DFT results

Formula  Symmetry  Case  experiment  Theory  Remark  Result
MoWS4  C2/m  sheet, 1 layer  -  PBE+D3(BJ)  -  electron affinity 3.98 eV
CuRh  P-6m2  (11-20) surface, d_slab = 6.7 Å  -  LDA  doubtful  max. atomic spin moment ms 0.000 μ_B
θ-CuGa2  P4/mmm  (001) surface, 5.8 Å film  -  PW91  -  N(E) within ~0.2 eV of EF 0.492 states/eV per atom
ordered Na3.5Li0.5B2O5  P1  -  -  PBE  -  excess enthalpy over a mechanical mixture of C2/c Na4B2O5 and C2/c Li4B2O5 11.56 meV/atom
Hf3Zr2C5  R-3m  N substituting for C (next to 6 Zr), 6.67% N  -  PBEsol  -  N(E) within ~0.4 eV of EF 0.155 states/eV per atom
ordered In0.5Al0.5N  R3m  (11-20) surface, d_slab = 8.3 Å  -  LAK  doubtful: it includes the strain energy of another functional's geometry  specific surface energy 1.50 J/m2
alpha-chromium metal  -  (110) surface, d_slab = 6.0 Å  Cr (Im-3m): work function = 4.5 eV (in vacuum)  PBE  doubtful  electron work function 3.96 eV
zinc silicon nitride  R3m  (11-20) surface, d_slab = 4.6 Å  -  PBEsol+D3(BJ)  doubtful: it includes the strain energy of another functional's geometry  specific surface energy 2.11 J/m2
ordered H2Mg0.5Cd0.5O2  C2/m  nanosheet, 1-layer slab  -  r²SCAN+D3(BJ)  -  electron affinity 1.20 eV
CoAg2Al3  P3m1  neutral Co-on-Ag antisite (next to 6 Ag, 3 Al and 3 Co), 24-atom cell  -  PBEsol  -  mean radial displacement of the defect's first coordination shell (positive outward) -0.089 Å; maximum host-atom displacement Δr_max 0.266 Å
ordered Mg0.5Cd0.5Te  I-42d  (110) surface, d_slab = 9.1 Å  -  LDA  doubtful: it includes the strain energy of another functional's geometry  specific surface energy 0.43 J/m2
Ga3Al2As4Sb  Imm2  neutral Ga vacancy (site 1 of 3), 30-atom cell  -  PBE  doubtful  net spin magnetic moment per cell 0.362 μ_B; max. atomic spin moment ms 0.045 μ_B
MoSeTe  P63mc  -  -  rev-vdW-DF2  without LO-TO splitting  top zone-centre optical mode 315 cm^-1
BP  -  (110) film, about 10 Å thick  -  PBE  -  electron affinity 4.85 eV
ordered RuGe0.5Si0.5  P21  -  -  PET-OMat-S (machine-learned potential)  -  volume 14.0 Å³/atom
ordered In0.5Ga0.5P0.5As0.5  Pm  (010) surface, d_slab = 10.2 Å  -  PET-OMat-S (machine-learned potential)  -  specific surface energy 0.53 J/m2
rock-salt niobium(IV) carbide  -  (001) surface, d_slab = 4.4 Å  NbC (Fm-3m): mean surface energy = 2.35 J/m²  PBEsol  -  specific surface energy 1.83 J/m2
wurtzite BeO  P63mc  -  volume = 6.90 Å³/atom (diffraction)  PBE  -  volume 7.0 Å³/atom
C14 ZrAl2  P63/mmc  (10-10) surface, 9.2 Å film  -  MS2  -  N(E) within ~0.2 eV of EF 0.542 states/eV per atom
Ti3Ta  Fm-3m  -  -  EAM (force field)  -  volume 17.8 Å³/atom
L10 AuAg  P4/mmm  (110) surface, 4.1 Å film  -  PBEsol  doubtful: it includes the strain energy of another functional's geometry  specific surface energy 1.45 J/m2
IrZr2  I4/mcm  (101) surface, d_slab = 10.6 Å  -  r2SCAN  -  nearest-neighbor distance averaged over all atoms 2.691 Å; film thickness measured between the outermost atomic centers 9.138 Å; shortest interatomic distance 2.637 Å
CoCu4  C2/m  Ni substituting for Cu (next to 2 Co and 10 Cu), 8.33% Ni  -  PBEsol  -  N(E) within ~0.4 eV of EF 0.766 states/eV per atom; spin polarization near EF -52.23 %; net spin magnetic moment per cell 4.632 μ_B; max. atomic spin moment ms 1.457 μ_B
PbSi2Ge3  Imm2  (010) surface, d_slab = 6.1 Å  -  AM05  -  N(E) within ~0.2 eV of EF 0.666 states/eV per atom
2H-NbS2  P63/mmc  sheet, 3 layers  -  PBE+D3(BJ)  -  electron work function 6.10 eV
infinite-layer FeSrO2  P4/mmm  phosphorus-for-oxygen substitution, 6.25% P doping  -  PBE  -  N(E) within ~0.4 eV of EF 0.533 states/eV per atom; spin polarization near EF -53.47 %; net spin magnetic moment per cell 25.98 μ_B; max. atomic spin moment ms 3.018 μ_B
ordered Cd0.5Hg0.25Zn0.25Te  I-4  -  -  PBE+D3(BJ)  -  theoretical widest gap in the density of states around EF 0.480 eV; theoretical HOMO-LUMO energy gap ΔEHL 0.480 eV
hcp Y  P63/mmc  (11-20) surface, 10.8 Å film  -  LDA  doubtful: it includes the strain energy of another functional's geometry  specific surface energy 1.18 J/m2
HfZrSi2O8  I-4m2  neutral O vacancy (site 1 of 2), 36-atom cell  -  PBE  -  theoretical widest gap in the density of states around EF 2.837 eV; theoretical HOMO-LUMO energy gap ΔEHL 2.837 eV
ordered Hf0.25Zr0.75Si  Pm  -  -  LDA  -  N(E) within ~0.4 eV of EF 0.294 states/eV per atom
4H-lead diiodide  P63mc  nanosheet, thickness of 3 layers  -  r²SCAN+D3(BJ)  -  ionization potential (IP) 6.52 eV
NbTiC2  R-3m  (10-10) surface, d_slab = 3.6 Å  -  PBEsol  -  electron work function 3.65 eV